compound & space group & method & result & observed \\
\hline
monoclinic AgSn₂Sr₂ & C2/m & r2SCAN & elastic stiffness C44 30.9 GPa; elastic stiffness C55 26.6 GPa; elastic stiffness C66 26.2 GPa; elastic stiffness C15 5.3 GPa; elastic stiffness C25 3.3 GPa; elastic stiffness C35 4.0 GPa & - \\
orthorhombic HfSrTe₃ & Pnma & r²SCAN+rVV10 & mean Sr Bader volume 20.6 Å^3; mean Hf Bader volume 15.0 Å^3; mean Te Bader volume 40.9 Å^3 & - \\
orthorhombic Pd₅RhSn₂ & Pbam & r2SCAN & unscreened Drude plasma frequency ħω_p 2.81 eV; minimum unscreened plasma energy over polarizations 2.74 eV; −ε_1/ε_2 at 633 nm 0.38; opaque-surface solar absorptance α_sol 36 %; luminous transmittance T_lum for a 10 nm thin film 16 %; hyperbolic window width 0.00 eV & - \\
monoclinic AsP₂Sc₆Se₃ & C2/m & r2SCAN & N_3d(E_F) of Sc in states/(eV·Sc atom) 0.66; N_4s(E_F) of As in states/(eV·As atom) 0.004; N_4p(E_F) of As in states/(eV·As atom) 0.070; N_3p(E_F) of P in states/(eV·P atom) 0.046; N_4p(E_F) of Se in states/(eV·Se atom) 0.067 & - \\
orthorhombic BiCrO₆Ta & Cmm2 & r²SCAN+U & hole effective mass along the b axis 0.60 m₀; m_h* along c 3.1 m₀; m_h* (∥ a) 8.5 m₀ & - \\
tetragonal BaSe₄TiZn & P4/nbm & r²SCAN+rVV10 & slope of E_g versus pressure -37.3 meV/GPa; calculated volume deformation potential of the band gap a_V 1.17 eV; calculated logarithmic volume derivative of the minimum direct bandgap 2.20 eV; bulk modulus of elasticity 31.4 GPa & - \\
orthorhombic Cl₅LiMnRb₂ & Cmc2₁ & r²SCAN+U+rVV10 & mean Rb Bader volume 26.5 Å^3; mean Li Bader volume 4.0 Å^3; mean Mn Bader volume 12.9 Å^3; mean Cl Bader volume 33.9 Å^3 & - \\
orthorhombic Ga₉La₃Ru₂ & Immm & r2SCAN & σ_abs/V for a small spherical nanoparticle in water at λ = 400–700 nm 13 μm²/μm³; σ_abs/V for a small spherical nanoparticle in water at λ = 700–1350 nm 4.0 μm²/μm³ & - \\
rhombohedral Ag₃BiS₃ & R3c & r²SCAN shifted to the HSE06 gap & zero-frequency electronic refractive index 2.86; high-frequency relative permittivity 8.16; n at 589 nm 3.25; birefringence Δn at long wavelengths 0.061; Δn(589 nm) 0.106; energy at which direct absorption first reaches 1 per micrometre 2.39 eV & - \\
trigonal InRh₂Te₃ & P3̄m1 & r2SCAN & total DOS at the Fermi energy calculated with SOC 0.62 per eV per atom & - \\
orthorhombic AuSnZnZr & Pmmm & r2SCAN & elastic stiffness C44 58.0 GPa; elastic stiffness C55 54.3 GPa; elastic stiffness C66 65.4 GPa & - \\
Fe2Co3 & I4/mmm & r2SCAN & net spin moment 2.3 μB/atom & - \\
orthorhombic AuCu₂Pd & Pmmn & r2SCAN & mean Pd Bader volume 15.7 Å^3; mean Cu Bader volume 10.8 Å^3; mean Au Bader volume 18.0 Å^3 & - \\
orthorhombic Ag₂Al₃Y₂ & Cmcm & r2SCAN & ΔH_f -0.4 eV per atom & - \\
monoclinic C₆H₄N₂O & P2₁/c & r²SCAN+rVV10 & N 2p orbital occupancy per atom 2.9; centre of gravity of the occupied N 2p states with respect to the top of the valence band -4.65 eV & - \\
orthorhombic AuGa₃Pd & Immm & r2SCAN & Pd 4d orbital occupancy per atom 9.2; Pd 4d-band center vs. E_F (occupied states) -3.95 eV; Au 5d orbital occupancy per atom 9.5; Au 5d-band center vs. E_F (occupied states) -5.32 eV; Ga 4s orbital occupancy per atom 1.2; Ga 4s-band center vs. E_F (occupied states) -6.29 eV & - \\
monoclinic Br₆NaU & C2 & r²SCAN+U & E_above_hull 12 meV per atom; theoretical density 4.24 g cm⁻³ & - \\
orthorhombic CuMo₃O₁₀·H₂O & Pnma & r²SCAN+U & H 1s orbital occupancy per atom 0.3; centre of gravity of the occupied H 1s states with respect to the top of the valence band -6.94 eV & - \\
Ni2IrPt & R-3m & r2SCAN & abs(m_spin) on Ni (SOC) 0.83 μ_B; abs(m_spin) on Pt (SOC) 0.18 μ_B & - \\
Rb3NaIr2O9 & P63/mmc & r2SCAN & average net Bader charge per Rb atom 0.88 e; average net Bader charge per Na atom 0.90 e; average net Bader charge per Ir atom 2.36 e; average net Bader charge per O atom -0.92 e & - \\
bct Sn & I4/mmm & r2SCAN & Im ε_inter at ħω = 0.5 eV 20; Im ε_inter at ħω = 0.75 eV 17; Im ε_inter at ħω = 1 eV 24; Im ε_inter at ħω = 1.25 eV 35; Im ε_inter at ħω = 1.5 eV 38; Im ε_inter at ħω = 2 eV 16 & - \\
tetragonal Au₂PtRh & P4mm & r2SCAN & mean Rh Bader volume 14.1 Å^3; mean Pt Bader volume 16.2 Å^3; mean Au Bader volume 17.0 Å^3 & - \\
orthorhombic B₆Nb₂Ti₂V & Cmmm & r2SCAN & volume per atom 10 Å^3/atom & - \\
hexagonal AlSb₂Ti₆ & P6̄2m & r2SCAN & G 57.0 GPa; Young's modulus E 147 GPa; Poisson's coefficient ν 0.29; theoretical density 5.61 g cm⁻³; bulk modulus of elasticity 113 GPa; universal elastic anisotropy index 0.30 & - \\
monoclinic Cu₂S₈Tl₂Zr₃ & C2/m & r2SCAN & mean Tl Bader volume 28.4 Å^3; mean Cu Bader volume 12.4 Å^3; mean Zr Bader volume 12.4 Å^3; mean S Bader volume 27.5 Å^3 & - \\
cubic Ni₄PtTa & F4̄3m & r²SCAN with spin–orbit coupling & μ₀M_spin 0.15 T & - \\
monoclinic C₁₇H₁₉ClN₂O₃ & C2 & r²SCAN+rVV10 & volume per atom 9 Å^3/atom & volume = 9.49 Å³/atom (298 K, diffraction) \\
triclinic Cl₆HgSr & P1̄ & HSE06 & calculated smallest direct gap 3.24 eV; calculated E_gap with SO coupling 3.12 eV; calculated E_g^dir (with SOC) 3.19 eV & - \\
SrPd6Pt6 & Immm & r2SCAN & electronic DOS at the Fermi energy 1.15 per eV per atom & - \\
alpha-molybdenum monoboride & - & r2SCAN & unsigned quadrupole coupling constant (QCC) of B 0.267 MHz; highest B NQR frequency 0.134 MHz & - \\
SrCa2LaCo & P4/mmm & r2SCAN & Im ε_inter at ħω = 3 eV 6.9; Im ε_inter at ħω = 5 eV 2.3 & - \\
monoclinic AsP₂Sc₆Te₃ & C2/m & r2SCAN & volume per atom 22 Å^3/atom & - \\